First-principles data

## YSeF (P-6m2, no. 187)
GGA-PBEsol results
calculated largest spacing between adjacent energy levels near the Fermi level: 1.319 eV
calculated HOMO-LUMO energy gap ΔEHL: 1.319 eV

## K2YSbS4 (P2/m), neutral Sb-on-S antisite (next to 2 Sb and 1 Y), 32-atom cell
r2SCAN+D3(BJ) results
calculated largest spacing between adjacent energy levels near the Fermi level: 1.770 eV
calculated HOMO-LUMO energy gap ΔEHL: 0.000 eV

## wolframite-type ScTaO4 (P2/c), Mn substituting for Ta, 1 in 8
evGW0@r2SCAN results
calculated largest spacing between adjacent energy levels near the Fermi level: 2.243 eV
calculated HOMO-LUMO energy gap ΔEHL: 1.624 eV

## Ag2Ga2S3Te (C2, no. 5), substitutional As impurity at the S site (AsS) (site 1 of 2), sublattice concentration 1/12
DD-r2SCANH results
remark: doubtful
calculated largest spacing between adjacent energy levels near the Fermi level: 0.908 eV
net spin magnetic moment per cell: 1 μB

## ScInGa2N4 (C2/m, no. 12), substitutional Cd impurity at the Ga site (CdGa), sublattice concentration 1/8
v2-sregTM results
calculated largest spacing between adjacent energy levels near the Fermi level: 1.521 eV
calculated HOMO-LUMO energy gap ΔEHL: 0.000 eV

## MgZn3Se2Te2 (P3m1, no. 156), substitutional Al impurity at the Zn site (AlZn) (next to 1 Se and 3 Te), sublattice concentration 1/12
HSE06 results
calculated largest spacing between adjacent energy levels near the Fermi level: 1.696 eV
calculated HOMO-LUMO energy gap ΔEHL: 0.000 eV

## NaMgSb (P4/nmm, no. 129)
HSE12 results
calculated largest spacing between adjacent energy levels near the Fermi level: 1.799 eV
calculated HOMO-LUMO energy gap ΔEHL: 1.799 eV

## ScSb3Se4Te2 (P1, no. 1), neutral vacancy on the Sb sublattice (VSb) (site 3 of 3), 30-atom supercell
r2SCAN+D3(BJ) results
remark: doubtful: the moment doesn't fit the electron count, so bands are partly filled on this k-mesh
calculated largest spacing between adjacent energy levels near the Fermi level: 0.875 eV
calculated HOMO-LUMO energy gap ΔEHL: 0.000 eV

## LuSb2O4Cl (P4/mmm, no. 123)
HSE06 results
calculated largest spacing between adjacent energy levels near the Fermi level: 1.724 eV
calculated HOMO-LUMO energy gap ΔEHL: 1.724 eV

## CsInBr3 (R-3, no. 148), neutral vacancy on the Cs sublattice (VCs), 30-atom supercell
HSE06 results
calculated largest spacing between adjacent energy levels near the Fermi level: 0.631 eV
calculated HOMO-LUMO energy gap ΔEHL: 0.000 eV

## wurtzite ZnO (P63mc), Te substituting for Zn, 12.5% Te
DD-RSH-CAM results
remark: doubtful
calculated largest spacing between adjacent energy levels near the Fermi level: 2.678 eV
measured: undoped ZnO (P63mc): band gap 3.4 eV

## BaGa2Se2Te2 (Cccm), neutral Te vacancy, 42-atom cell
HISS+SOC results
calculated largest spacing between adjacent energy levels near the Fermi level: 1.942 eV
calculated HOMO-LUMO energy gap ΔEHL: 1.942 eV

## BeSe (P4/nmm, no. 129), neutral interstitial H atom (H_i), 64-atom supercell
HSE06+D3(BJ) results
calculated largest spacing between adjacent energy levels near the Fermi level: 2.690 eV
calculated HOMO-LUMO energy gap ΔEHL: 2.690 eV
net spin magnetic moment per cell: 1 μB
maximum site-projected spin moment: 0.644 μB
measured: undoped BeSe (F-43m): band gap 4.0 eV

## Ga2Al3PAs4 (Imm2, no. 44), neutral Al antisite on the Ga site (AlGa) (next to 4 As), 30-atom supercell
HSE06 results
calculated largest spacing between adjacent energy levels near the Fermi level: 2.110 eV
calculated HOMO-LUMO energy gap ΔEHL: 2.110 eV

## V2CdCl6 (C2/m, no. 12), substitutional Nb impurity at the vanadium site (Nb_V), sublattice concentration 1/6
DD-r2SCANH results
remark: not the ground state; doubtful: the cells may be in different spin or electronic states, so their differences needn't come from the stated change
calculated largest spacing between adjacent energy levels near the Fermi level: 3.623 eV
calculated HOMO-LUMO energy gap ΔEHL: 3.623 eV
net spin magnetic moment per cell: 12 μB

## Mg6CdZnO8 (Cmmm, no. 65), neutral interstitial H atom (H_i), 32-atom supercell
PBEsol+D3 results
calculated largest spacing between adjacent energy levels near the Fermi level: 1.284 eV
calculated HOMO-LUMO energy gap ΔEHL: 0.000 eV

## CdSnO2 (Pm, no. 6), neutral vacancy on the O sublattice (VO) (site 2 of 6), 24-atom supercell
r2SCAN+rVV10 results
calculated largest spacing between adjacent energy levels near the Fermi level: 0.285 eV
calculated HOMO-LUMO energy gap ΔEHL: 0.285 eV

## YAgS2 (P212121, no. 19)
HSE06 results
calculated largest spacing between adjacent energy levels near the Fermi level: 2.570 eV
calculated HOMO-LUMO energy gap ΔEHL: 2.570 eV

## Ga2Te5 (I4/m, no. 87)
N12 results
calculated largest spacing between adjacent energy levels near the Fermi level: 1.053 eV
calculated HOMO-LUMO energy gap ΔEHL: 1.053 eV
measured: Ga2Te5 (I4/m): smallest direct gap 1.36 eV (film, optical absorption corrected for scattering)

## BaCu2O2 (I41/amd, no. 141), substitutional Ti impurity at the Ba site (TiBa), x_Ti = 25%
mBJ results
calculated largest spacing between adjacent energy levels near the Fermi level: 0.436 eV
calculated HOMO-LUMO energy gap ΔEHL: 0.000 eV

## CdI3 (C2, no. 5)
r²SCAN results
calculated largest spacing between adjacent energy levels near the Fermi level: 2.171 eV
calculated HOMO-LUMO energy gap ΔEHL: 2.171 eV

## K2HgSiTe4 (I-42m, no. 121), substitutional Bi impurity at the Hg site (BiHg), sublattice concentration 1/4
r²SCAN results
calculated largest spacing between adjacent energy levels near the Fermi level: 1.096 eV
calculated HOMO-LUMO energy gap ΔEHL: 0.000 eV

## TlGaO2 (Ima2, no. 46), substitutional Pb impurity at the Tl site (PbTl), sublattice concentration 1/8
vdW-DF3-opt1 results
calculated largest spacing between adjacent energy levels near the Fermi level: 1.981 eV
calculated HOMO-LUMO energy gap ΔEHL: 0.000 eV

## MgTlF3 (Pm-3m, no. 221)
PBEsol+D3 results
calculated largest spacing between adjacent energy levels near the Fermi level: 4.043 eV
calculated HOMO-LUMO energy gap ΔEHL: 4.043 eV